1. ordered Rb0.75K0.25F (Pm-3m): PET-OMAD-S (machine-learned potential) bulk elastic modulus 30 GPa
2. ordered Ga0.5Sc0.5N (R-3m): PET-MAD-S 1.6 (machine-learned potential) elastic constant C44 114.7 GPa, ν (Hill average) 0.258, speed of sound (longitudinal, polycrystalline) 8.393 km s⁻¹, polycrystalline transverse sound velocity 4.791 km s⁻¹, Debye temperature from elastic constants 728.5 K
3. CdPb2S3 (P-3m1): GGA-PBEsol elastic constant C13 52.87 GPa, elastic constant C33 94.90 GPa, elastic constant C44 33.92 GPa, ν (Hill average) 0.326, speed of sound (longitudinal, polycrystalline) 3.749 km s⁻¹, polycrystalline transverse sound velocity 1.904 km s⁻¹
4. ZrTe (P-6m2), -2.4% [0001] uniaxial strain: r²SCAN+SOC N(E) within ~0.2 eV of EF 0.149 states/eV per atom, elastic strain energy 6.080 meV per atom, axial stress under uniaxial loading (tensile positive) -3.406 GPa
5. NaCl-type LiBr, under 5 GPa: LDA calculated min. direct gap 5.558 eV; vs expt.: LiBr (NaCl structure, Fm-3m) at ambient pressure: band gap = 7.95 eV
6. MgKAs (P4/nmm): GGA-PBE me* 0.14 m0
7. ordered In0.5Al0.5N (R3m), -3% isotropic strain within the (0001) plane: GGA-PBEsol unit-cell parameter a 3.202 Å, lattice parameter c 16.66 Å, density 5.718 g cm⁻³, average distance from each atom to its closest neighbor 1.932 Å, min. N–1NN distance 1.854 Å, first-shell N bond distance (max.) 2.162 Å
8. PbZnY (F-43m): PET-OMAD-S (machine-learned potential) formation enthalpy -0.32 eV/atom
9. MgGeN2 (R-3m), +1.6% uniaxial strain along [0001]: GGA-PBEsol elastic constant C33 417.6 GPa, elastic constant C44 118.4 GPa, elastic strain energy 3.013 meV per atom, axial stress under uniaxial loading (tensile positive) 6.633 GPa, ν (Hill average) 0.190, speed of sound (longitudinal, polycrystalline) 8.403 km s⁻¹
10. Al5TaTi2 (P4/mmm): PET-OMAD-S (machine-learned potential) bulk elastic modulus 112 GPa
11. cubic ReO3 (Pm-3m): rev-vdW-DF2 (remark: doubtful) N(E) within ~0.2 eV of EF 0.231 states/eV per atom
12. TiSb2 (I4/mcm): PET-OMat-S (machine-learned potential) atomic volume 22.0 Å^3/atom; vs expt.: volume = 21.42 Å³/atom (293 K, diffraction)
13. ordered Ba0.5Sr0.5Pd2As2 (Cmmm): GGA-PBEsol N(E) within ~0.4 eV of EF 0.446 states/eV per atom
14. Ag2InGe (P4/mmm): r²SCAN+rVV10+SOC N(E) within ~0.2 eV of EF 0.315 states/eV per atom, ⟨vF⟩ 11.03 10⁵ m/s
15. VTiSiGe (Cmm2), lattice fixed to that of TiNbSiGe: rev-vdW-DF2 N(E) within ~0.2 eV of EF 0.730 states/eV per atom, ⟨vF⟩ 2.807 10⁵ m/s
16. fluorite CdF2 (Fm-3m): GLLB-SC calculated VBM–CBM gap 6.21 eV; vs expt.: band gap = 8.0 eV (approximate)
17. B2 RhY (Pm-3m): LDA speed of sound (longitudinal, polycrystalline) 4.647 km s⁻¹, polycrystalline transverse sound velocity 2.126 km s⁻¹, Debye temperature from elastic constants 268.1 K
18. B4P3N (Cm): GGA-PBEsol average distance from N to its 4 nearest neighbors 1.723 Å, average distance from P to its 4 nearest neighbors 1.928 Å
19. B2 IrAl (Pm-3m), at 6 GPa: GGA-PBEsol (remark: doubtful) N(E) within ~0.2 eV of EF 0.217 states/eV per atom
20. Sr4Se3O (Pm-3m): GGA-PBEsol G_Hill 32.64 GPa, modulus of elasticity (Hill average) 80.34 GPa, highest zone-center phonon frequency of the computed cell 184.4 cm-1, ν (Hill average) 0.231, speed of sound (longitudinal, polycrystalline) 4.507 km s⁻¹, polycrystalline transverse sound velocity 2.667 km s⁻¹
21. Al2GaBN4 (I-42m): GGA-PBEsol (remark: without LO-TO splitting) ω_max(Γ) 807 cm-1
22. zinc blende AlP: HSE06 calculated VBM–CBM gap 2.36 eV; vs expt.: band gap = 2.5 eV (sphalerite, 298 K)
23. α-Mg: r²SCAN ρ0 × λ (∥ c) 9.890 10⁻¹⁶ Ω m²
24. Cu3Au-type Ir3Zr, +1.5% isotropic strain within the (001) plane: PET-OMAD-S (machine-learned potential) atomic volume 15.4 Å^3/atom; vs expt.: unstrained Ir3Zr (Pm-3m): volume = 15.29 Å³/atom (diffraction)